Q: What does MACE-MPA-0 (machine-learned potential) give for Be2CdZnTe4 (P3m1)?
A: The enthalpy of formation is -0.37 eV atom⁻¹.

Task: estimate the PBEsol result for Pd3Pt (I4/mmm).
Answer: basal-plane resistivity scaling figure of merit (ρ0λ) 4.236 10⁻¹⁶ Ω m² and ρ0λ along c 4.606 10⁻¹⁶ Ω m²

Q: What does r2SCAN give for Y4Lu2WO12 (P-1)?
A: The computed bandgap is 3.31 eV.

Q: What does PBEsol give for Rb2SCl4IBr (I4) (lattice fixed to that of K2SCl4IBr)?
A: The softest optical mode frequency at q = 0 (negative if unstable) is 17.56 cm-1, the average electronic part of the relative permittivity is 4.758 and the polarization-averaged long-wavelength refractive index is 2.181.

Q: What does PET-MAD-S 1.6 (machine-learned potential) give for SnGe12Si3 (P3m1) (+1.5% biaxial strain in the (0001) plane)?
A: The total energy per atom referenced to zero strain is 4.598 meV atom⁻¹ and the half-trace of the in-plane stress tensor (compression negative) is 2.080 GPa.

Task: estimate the PET-OMAD-S (machine-learned potential) result for Ga2B3P5 (Imm2) (remark: without LO-TO splitting).
Answer: highest-frequency Γ mode without LO–TO splitting 728 cm-1

Task: estimate the r2SCAN result for Ti2AlC MAX phase (P63/mmc).
Answer: electron-phonon resistivity at 300 K 11.2 μΩ-cm
Experimentally, it has a resistivity of 22.7 μΩ cm (ceramic).

Q: What does r2SCAN give for Ca5S4Se (C2/m) (remark: without LO-TO splitting)?
A: The highest-frequency Γ mode without LO–TO splitting is 280 cm-1.

Task: estimate the r2SCAN+D3(BJ)-ATM result for Mg2MoO5 (Cmcm).
Answer: hole effective mass mh* harmonically averaged over directions 1.749 m_e

Q: What does PBE0 give for InGa3P4 (Pm)?
A: The computed bandgap is 2.51 eV.

Q: What does LDA give for Zr4P2Se3S (Pm) (remark: doubtful: it includes the strain energy of another functional's geometry)?
A: The energy of mixing ΔE_mix (reference states: Zr2PS2 and Zr2PSe2, both in space group R-3m) is 0.779 meV atom⁻¹.

Task: estimate the PET-OMAD-S (machine-learned potential) result for Cu7Si (Fm-3m) (+1% uniaxial strain along [110]).
Answer: V/N 11.5 Å3/atom

Task: estimate the HSE06 result for perovskite KTO.
Answer: computed minimum direct band gap 4.235 eV
Measurements on KTaO3 (Pm-3m) find a smallest direct gap of 4.15 eV (295 K, spectroscopic ellipsometry).

Task: estimate the TASK result for γ-Ge3N4 (Fd-3m).
Answer: computed bandgap 3.32 eV

Task: estimate the HSE06 result for SnZrPb2O7 (C2).
Answer: average of the 4 shortest interatomic distances from the Pb site 2.121 Å

Task: estimate the MACE-MPA-0 (machine-learned potential) result for zinc orthostannate (I-42m).
Answer: V/N 14.9 Å3/atom

Q: What does r2SCAN give for PbCdSTe (P3m1)?
A: The enthalpy of formation is -0.49 eV atom⁻¹.

Task: estimate the PBEsol result for scandium vanadate (Cmcm).
Answer: polarization-averaged long-wavelength refractive index 2.123

Task: estimate the PET-OMAD-S (machine-learned potential) result for Ga5P2As2Sb (R3m) ((10-10)-plane biaxial strain: +1%, cell clamped out of plane).
Answer: softest optical mode frequency at q = 0 (negative if unstable) 38.16 cm-1

Q: What does PBEsol give for HfTa2C2 (C2/m)?
A: The average DOS within approximately ±0.4 eV of the Fermi level is 0.314 states/eV per atom and the ω_max(Γ) of the simulation cell is 719.2 cm-1.

Q: What does PET-OMAD-S (machine-learned potential) give for antifluorite dicalcium silicide?
A: The isotropic average of the lattice thermal conductivity tensor at 300 K is 7.008 W m-1 K-1 and the orientation-averaged phonon thermal conductivity at 300 K for isotopically pure material is 7.147 W m-1 K-1.

Task: estimate the PBEsol result for Y2Ge2O7 (C2/m) (+2% biaxial strain in the (001) plane, other dimensions held).
Answer: total energy per atom referenced to zero strain 9.424 meV atom⁻¹ and half-trace of the in-plane stress tensor (compression negative) 5.544 GPa

Task: estimate the HSE06 result for La2H2Te2SeS (Pm).
Answer: computed bandgap 2.76 eV

Q: What does HSE06 give for Ta3W2Ni (P4/mmm) (remark: without LO-TO splitting)?
A: The highest-frequency Γ mode without LO–TO splitting is 210 cm-1.

Q: What does HSE12s give for Au2CdSnTe4 (I-42m)?
A: The average DOS within approximately ±0.2 eV of the Fermi level is 0.018 states/eV per atom.

Task: estimate the LDA result for GST124 (R3m).
Answer: V/N 30.3 Å3/atom

Q: What does SevenNet-l3i5 (machine-learned potential) give for KBa2BiO5 (Immm)?
A: The V/N is 19.8 Å3/atom.

Q: What does PBEsol give for MgPbP2 (I-42d)?
A: The hole effective mass mh* harmonically averaged over directions is 0.158 m_e, the modulus of rigidity (Hill average) is 21.97 GPa, the VRH-averaged elastic modulus E is 57.95 GPa, the elastic stiffness constant C11 is 70.18 GPa and the elastic stiffness constant C12 is 44.35 GPa.

Q: What does HSE06 give for zirconium diphosphide (P6/mmm)?
A: The average DOS within approximately ±0.2 eV of the Fermi level is 0.481 states/eV per atom and the average vF is 8.691 10⁵ m/s.

Task: estimate the r2SCAN+SOC result for Ti2Ru3IrAl2 (I-4m2).
Answer: computed bandgap 0.00 eV

Q: What does LDA give for InGaS3 (P2_1/m)?
A: The electron band mass is 0.38 m_e.

Task: estimate the MS2 result for InAl2NAs2 (I-4m2) (+3% isotropic strain within the (001) plane).
Answer: total energy per atom referenced to zero strain 13.74 meV atom⁻¹ and half-trace of the in-plane stress tensor (compression negative) 3.895 GPa